Crystal & Space group & Method & Result & observed \\
\hline
In4Se3S & P1 & r²SCAN+D3(BJ) & density 5.783 g/cm³; mean distance to the nearest neighbour 2.619 Å; lattice constant a 6.177 Å; lattice constant b 6.211 Å; lattice constant c 6.222 Å; mean distance from Se to its 3 nearest neighbours 2.680 Å & - \\
InGa3Al4N6P2 & Cm, No. 8 & r2SCAN & density 4.454 g/cm³; mean distance to the nearest neighbour 2.002 Å; lattice constant a 11.56 Å; lattice constant b 6.808 Å; lattice constant c 6.670 Å; β of the conventional cell 124.8 ° & - \\
Ru3Co4Cu & Cm, No. 8 & PBEsol & density 10.65 g/cm³; mean distance to the nearest neighbour 2.464 Å; mean distance from Cu to its 12 nearest neighbours 2.584 Å & - \\
Mn2SeSO8 & Amm2, No. 38 & r2SCAN & density 3.843 g/cm³; mean distance to the nearest neighbour 1.650 Å; lattice constant a 6.784 Å; lattice constant b 5.443 Å; lattice constant c 8.167 Å; mean distance from S to its 4 nearest neighbours 1.480 Å & - \\
Cs2HfBrCl4I & I4mm, No. 107 & r2SCAN & density 4.137 g/cm³; mean distance to the nearest neighbour 2.811 Å; lattice constant a 7.768 Å; lattice constant c 10.55 Å; mean distance from Br to its nearest neighbour 2.610 Å; mean distance from Cl to its nearest neighbour 2.443 Å & - \\
MgZn4CdHg4Se4Te6 & P1, No. 1 & r2SCAN & density 6.337 g/cm³; mean distance to the nearest neighbour 2.595 Å; lattice constant a 7.589 Å; lattice constant b 8.822 Å; lattice constant c 9.803 Å; mean distance from Cd to its 4 nearest neighbours 2.807 Å & - \\
Sc4Si2TeSe & P2/m, No. 10 & r2SCAN & density 4.187 g/cm³; mean distance to the nearest neighbour 2.741 Å; mean distance from Te to its 6 nearest neighbours 2.925 Å; mean distance from Se to its 6 nearest neighbours 2.867 Å & - \\
Sn2PbP2Se6 & P-3, No. 147 & r2SCAN & density 5.260 g/cm³; mean distance to the nearest neighbour 2.476 Å; lattice constant a 7.364 Å; lattice constant c 6.590 Å; mean distance from Sn to its 6 nearest neighbours 3.089 Å; mean distance from Pb to its 6 nearest neighbours 3.058 Å & - \\
MgZn3O4 & Pmmm, No. 47 & PBEsol & density 6.112 g/cm³; mean distance to the nearest neighbour 2.122 Å; lattice constant a 3.017 Å; lattice constant b 4.257 Å; lattice constant c 6.017 Å; mean distance from Zn to its 6 nearest neighbours 2.134 Å & - \\
SrCa3Pt2Cu2Al8 & Cm, No. 8 & r2SCAN & density 4.838 g/cm³; mean distance to the nearest neighbour 2.624 Å; lattice constant a 8.336 Å; lattice constant b 14.41 Å; lattice constant c 5.768 Å; β of the conventional cell 111.2 ° & - \\
YGa4ScN6 & C2/m & HSE06 & density 6.457 g/cm³; mean distance to the nearest neighbour 2.102 Å; lattice constant a 5.474 Å; lattice constant b 9.167 Å; lattice constant c 5.468 Å; β of the conventional cell 111.4 ° & - \\
Zr2MoW3O16 & P1, No. 1 & r2SCAN & density 6.311 g/cm³; mean distance to the nearest neighbour 1.842 Å; lattice constant a 7.016 Å; lattice constant b 7.024 Å; lattice constant c 7.491 Å; mean distance from Mo to its 5 nearest neighbours 1.882 Å & - \\
Al2SnI2Br4 & P1, No. 1 & HSE06+D3 & density 3.608 g/cm³; mean distance to the nearest neighbour 2.479 Å; lattice constant a 6.981 Å; lattice constant b 7.096 Å; lattice constant c 8.752 Å; mean distance from I to its nearest neighbour 2.634 Å & - \\
Ti3Fe & Pm-3n, No. 223 & r2SCAN & density 5.635 g/cm³; mean distance to the nearest neighbour 2.522 Å; lattice constant a 4.899 Å; mean distance from Ti to its 14 nearest neighbours 2.846 Å & - \\
Zr3Pd3GeSi2 & Imm2, No. 44 & r2SCAN & density 7.054 g/cm³; mean distance to the nearest neighbour 2.618 Å; lattice constant a 4.310 Å; lattice constant b 12.93 Å; lattice constant c 6.096 Å; mean distance from Zr to its 4 nearest neighbours 2.640 Å & - \\
thortveitite-type Cd2V2O7 & - & HSE06 & density 4.672 g/cm³; mean distance to the nearest neighbour 1.792 Å; lattice constant a 7.099 Å; lattice constant b 9.075 Å; lattice constant c 4.984 Å; β of the conventional cell 103.8 ° & a = 7.079, c = 4.976 Å (powder X-ray diffraction, on the paper's own axes) \\
SrCuAuSn2 & P1, No. 1 & r2SCAN & density 8.103 g/cm³; mean distance to the nearest neighbour 2.792 Å; mean distance from Cu to its 6 nearest neighbours 2.722 Å; mean distance from Au to its 6 nearest neighbours 2.734 Å & - \\
TiTaNi2Al2Si2 & Pmm2, No. 25 & r2SCAN & density 6.922 g/cm³; mean distance to the nearest neighbour 2.541 Å; lattice constant a 3.591 Å; lattice constant b 3.767 Å; lattice constant c 8.093 Å; mean distance from Al to its 12 nearest neighbours 2.764 Å & - \\
MgCd3AsSe2I & P1, No. 1 & HSE06 & density 4.880 g/cm³; mean distance to the nearest neighbour 2.607 Å; lattice constant a 6.257 Å; lattice constant b 6.257 Å; lattice constant c 7.665 Å; mean distance from Cd to its 3 nearest neighbours 2.643 Å & - \\
Ti2Ru6C & Fm-3m & r2SCAN & density 9.927 g/cm³; mean distance to the nearest neighbour 2.190 Å; lattice constant a 7.818 Å; mean distance from Ti to its 12 nearest neighbours 2.765 Å & - \\
Zr3SeS & Cmcm, No. 63 & r2SCAN & density 6.072 g/cm³; mean distance to the nearest neighbour 2.670 Å; lattice constant a 5.077 Å; lattice constant b 16.32 Å; lattice constant c 5.078 Å; mean distance from Se to its 5 nearest neighbours 2.748 Å & - \\
Ca4GeTe5 & I4, No. 79 & HSE06 & density 4.559 g/cm³; mean distance to the nearest neighbour 3.047 Å; lattice constant a 9.996 Å; lattice constant c 6.350 Å; mean distance from Te to its nearest neighbour 3.016 Å & - \\
Mg2NbSb3 & Cmcm, No. 63 & r2SCAN & density 5.696 g/cm³; mean distance to the nearest neighbour 2.793 Å; lattice constant a 14.06 Å; lattice constant b 7.236 Å; lattice constant c 5.807 Å; mean distance from Nb to its 4 nearest neighbours 2.792 Å & - \\
K2AuIBr4 & C2/m, No. 12 & HSE06 & density 4.018 g/cm³; mean distance to the nearest neighbour 2.849 Å; lattice constant a 10.22 Å; lattice constant b 8.864 Å; lattice constant c 7.875 Å; β of the conventional cell 123.3 ° & - \\
CaCo2N2 & I4/mcm & r2SCAN & density 4.506 g/cm³; mean distance to the nearest neighbour 1.960 Å; lattice constant a 5.970 Å; lattice constant c 7.691 Å; mean distance from Ca to its 16 nearest neighbours 2.983 Å & - \\
TiAl2Cu2 & R-3m, No. 166 & PBEsol & density 5.453 g/cm³; mean distance to the nearest neighbour 2.526 Å; lattice constant a 4.180 Å; lattice constant c 13.82 Å; mean distance from Cu to its 12 nearest neighbours 2.751 Å; mean distance from Al to its 12 nearest neighbours 2.764 Å & - \\
Cd2Pb2P3Sb & C2, No. 5 & r2SCAN & density 6.068 g/cm³; mean distance to the nearest neighbour 2.622 Å; lattice constant a 13.72 Å; lattice constant b 6.139 Å; lattice constant c 6.198 Å; β of the conventional cell 116.5 ° & - \\
AsPTe3 & C2/m, No. 12 & rVV10 & density 5.703 g/cm³; mean distance to the nearest neighbour 2.839 Å; lattice constant a 19.75 Å; lattice constant b 4.094 Å; lattice constant c 7.094 Å; β of the conventional cell 97.04 ° & - \\
Bi2LaAlO6 & R3 & HSE06 & density 7.767 g/cm³; mean distance to the nearest neighbour 2.057 Å; lattice constant a 5.866 Å; lattice constant c 14.63 Å; mean distance from Al to its 6 nearest neighbours 1.975 Å; mean distance from La to its 6 nearest neighbours 2.402 Å & - \\
B2PN & Amm2 & r²SCAN+rVV10 & density 2.233 g/cm³; mean distance to the nearest neighbour 1.556 Å; mean distance from N to its 3 nearest neighbours 1.517 Å; mean distance from P to its 3 nearest neighbours 1.806 Å & - \\
Y2N & I4_1/amd, No. 141 & r2SCAN & density 5.098 g/cm³; mean distance to the nearest neighbour 2.425 Å; mean distance from N to its 6 nearest neighbours 2.439 Å & - \\
CsRbHg2 & P-1 & r2SCAN & density 5.612 g/cm³; mean distance to the nearest neighbour 3.406 Å; lattice constant a 7.070 Å; lattice constant b 7.467 Å; lattice constant c 7.572 Å; mean distance from Cs to its 13 nearest neighbours 4.213 Å & - \\